DFT results

## Al<sub>2</sub>Bi<sub>2</sub>Sr (R-3m)
HSE06+D3 results
ΔH<sub>f</sub>: -0.33 eV per atom

## GeNi (P-62m)
DFT (r2SCAN) results
average volume per atom: 13.9 Å3/atom
expt.: GeNi (Pnma): volume = 13.40 Å³/atom (diffraction)

## Cd<sub>2</sub>HgZr (P4/mmm)
isotropic Eliashberg theory in r²SCAN results
isotropic Eliashberg T<sub>c</sub>: 0.4 K

## Sb<sub>7</sub>Sc<sub>8</sub>Te (Fm-3m)
r²SCAN+rVV10 results
average volume per atom: 25.1 Å3/atom